{"compound": "SrGa2S4", "space_group": "Fddd", "method": "rev-vdW-DF2", "lattice constant a [Å]": 12.273, "lattice constant b [Å]": 20.543, "lattice constant c [Å]": 20.825, "lab value": "a = 12.222, b = 20.501, c = 20.843 Å (orthorhombic layered, single crystal, 293 K, Fddd setting, single-crystal XRD, on the paper's own axes)"}
{"compound": "Li2B4O7", "space_group": "I4_1cd", "method": "r²SCAN+D4", "elastic constant C33 [GPa]": 48.0, "elastic constant C44 [GPa]": 58.1, "elastic constant C66 [GPa]": 57.6, "lab value": "C33 55.4 GPa (tetragonal), C44 57.3 GPa (tetragonal), C66 46.4 GPa (tetragonal)"}
{"compound": "alpha-quartz-type GaAsO4", "space_group": "P3_121", "method": "HSE06", "calculated least direct gap [eV]": 5.54}
{"compound": "HfAu2", "space_group": "I4/mmm", "method": "AM05", "formation energy [eV/atom]": -0.60}
{"compound": "AuBe5-type ZrNi5", "method": "revPBE", "lattice constant a [Å]": 6.746, "lab value": "a = 6.702 Å (C15b)"}
{"compound": "LaIr3", "space_group": "R-3m", "method": "PBEsol", "net magnetic moment [μB/atom]": 0.00}
{"compound": "celestite (SrSO4)", "method": "r2SCAN", "cohesive energy [eV per atom]": 5.08}
{"compound": "SbSeI", "space_group": "Pnma", "method": "PBE+D3", "remark": "without LO-TO splitting", "highest zone-center phonon frequency [cm-1]": 206, "lab value": "SbSeI (Pnma): highest zone-centre phonon 206 cm⁻¹ (film, Raman scattering)"}
{"compound": "Ba2SmInSe5", "space_group": "Cmc2_1", "method": "rVV10", "remark": "4f levels left out", "calculated least direct gap [eV]": 0.84}
{"compound": "perovskite NdScO3", "method": "revTPSS", "volume [Å³/atom]": 13.0, "lab value": "volume 12.91 Å³/atom (diffraction)"}
{"compound": "CaI2", "space_group": "P-3m1", "method": "HSE06+D3", "lattice constant a [Å]": 4.410, "lattice constant c [Å]": 6.789, "lab value": "a = 4.49, c = 6.97 Å (CdI2 type (C6))"}
{"compound": "NaYbS2", "space_group": "R-3m", "method": "RPBE", "calculated band gap [eV]": 0.00, "lab value": "band gap 2.7 eV (optical absorption)"}
{"compound": "Cs2AgBiBr6 double perovskite", "method": "revPBE", "formation energy [eV/atom]": -1.13}
{"compound": "NiTa2O6", "space_group": "P4_2/mnm", "method": "HSE06+D3", "remark": "D3 may have made this false", "Debye temperature [K]": 505}
{"compound": "rhombohedral B4C", "method": "vdW-DF3-opt2", "longitudinal speed of sound [km/s]": 13.6, "transverse speed of sound [km/s]": 8.38, "Debye temperature [K]": 1409, "lab value": "longitudinal speed of sound 13.42 km/s (ceramic, density 2.52 g/cm3), transverse speed of sound 8.77 km/s (ceramic, 298 K, hot-pressed, 97% purity, about 99% dense, unstressed, ultrasonic pulse-echo), Debye temperature 1480 K (polycrystal, from elastic constants, ultrasonic pulse-echo overlap)"}
{"compound": "cubic perovskite KMnF3", "method": "PBE+D3", "elastic constant C33 [GPa]": 107, "elastic constant C44 [GPa]": 23.3, "elastic constant C66 [GPa]": 23.3, "lab value": "C44 25.6 GPa (cubic, single crystal, Brillouin scattering)"}
{"compound": "full-Heusler Co2FeSi", "method": "vdW-DF3-opt2", "lattice constant a [Å]": 5.586, "lab value": "a = 5.658 Å (L2_1)"}
{"compound": "Pd3P2S8", "space_group": "P-3m1", "system": "after r2SCAN+rVV10 structural relaxation", "method": "r²SCAN with spin-orbit coupling", "calculated band gap [eV]": 1.62, "lab value": "optical gap 2.2 eV (trigonal, approximate)"}
{"compound": "Rb2CuVS4", "space_group": "Fddd", "method": "r²SCAN0", "calculated least direct gap [eV]": 3.52}
{"compound": "Ti5Ge3", "space_group": "P6_3/mcm", "method": "r²SCAN+rVV10", "cohesive energy [eV per atom]": 5.37}
{"compound": "magnetite (Fe3O4)", "space_group": "Fd-3m", "method": "BLYP", "isotropic shear modulus [GPa]": 56.1, "isotropic Young's modulus [GPa]": 151, "isotropic Poisson's ratio": 0.342, "elastic constant C11 [GPa]": 218, "elastic constant C12 [GPa]": 129, "elastic constant C13 [GPa]": 129, "lab value": "shear modulus 55.5 GPa (ultrasonic interferometry in a multi-anvil press), Young's modulus 230 GPa (cubic, 293 K, polycrystal average from single-crystal data), Poisson's ratio 0.263 (cubic, polycrystal, 293 K, isotropic average from single-crystal data), C11 275 GPa (magnetite, spinel, single crystal, 298 K), C12 108 GPa (magnetite, spinel, single crystal, 298 K)"}
{"compound": "Cs2MgSn3Se8", "space_group": "P2_12_12_1", "method": "HSE06", "remark": "it relaxed far from the starting structure", "calculated band gap [eV]": 2.49, "lab value": "band gap 1.92 eV (orthorhombic)"}
{"compound": "cubic perovskite RbCoF3", "method": "revPBE", "remark": "the highest polar mode's", "TO phonon at Γ [cm⁻¹]": 289}
{"compound": "tongbaite (Cr3C2)", "method": "rVV10", "lattice constant a [Å]": 5.517, "lattice constant b [Å]": 2.805, "lattice constant c [Å]": 11.530, "lab value": "a = 5.533, b = 2.829, c = 11.472 Å (diffraction, on the paper's own axes)"}